Simulation summary

Within r²SCAN+rVV10, Ga₉NAs₈ in P31m ((10-10)-plane biaxial strain: +0.8%) is found to have an average volume per atom of 21 Å^3/atom.
Al2PNbO8 in Cmmm was studied in r2SCAN meta-GGA, where its average volume per atom equals 9 Å^3/atom.
Within DFT (PBEsol), tantalum monophosphide in I4₁md ((001)-plane biaxial strain: -0.8%) is found to have an average volume per atom of 15 Å^3/atom.
Within optB86b-vdW, ordered CdS₀.₅Se₀.₅ in P3m1 is found to have an average volume per atom of 27 Å^3/atom.
Within mBEEF, cesium hexafluorostannate(IV) in P-3m1 is found to have an average volume per atom of 20 Å^3/atom.
Within HSE06 hybrid DFT, MgAgBi intermetallic in P6₃mc is found to have an average volume per atom of 25 Å^3/atom.
Within r²SCAN+D3(BJ), 4H hexagonal elemental silver (uniaxially strained by -1.2% along [11-20]) is found to have an average volume per atom of 17 Å^3/atom. In experiments on unstrained Ag (P63/mmc), the volume is 18.04 Å³/atom (diffraction).
Ga₂AlNP₂ in I-4m2 (uniaxially strained by -1.5% along [001]) was studied in DFT (PBEsol), where its average volume per atom equals 17 Å^3/atom.
Within HSE06 hybrid DFT, ordered Zr₀.₅Ti₀.₅Si in Pmc2₁ is found to have an average volume per atom of 16 Å^3/atom.
Ta2Nb2NiPd in P4mm was studied in optB88-vdW, where its average volume per atom equals 16 Å^3/atom.
hexagonal Pd₂Ge ((0001)-plane biaxial strain: -1%) was studied in PET-OMat-S (machine-learned potential), where its average volume per atom equals 15 Å^3/atom.
ε-Ti2N in P42/mnm (-3% biaxial strain in the (110) plane) was studied in r2SCAN meta-GGA, where its average volume per atom equals 12 Å^3/atom. Experimentally, unstrained Ti2N (P42/mnm) has a volume of 12.37 Å³/atom (diffraction).
Within PET-OMat-S (machine-learned potential), La3AuS6 in P-1 (-3.6% biaxial strain in the (001) plane) is found to have an average volume per atom of 26 Å^3/atom.
beryllium sulphide in P-3m1 ((0001)-plane biaxial strain: -3%) was studied in PBEsol+D3(BJ), where its average volume per atom equals 14 Å^3/atom.
InB₂As₂Sb in Imm2 was studied in DFT (PBEsol), where its average volume per atom equals 18 Å^3/atom.
Within SCAN, RbBTiO₄ in F-43m is found to have an average volume per atom of 15 Å^3/atom.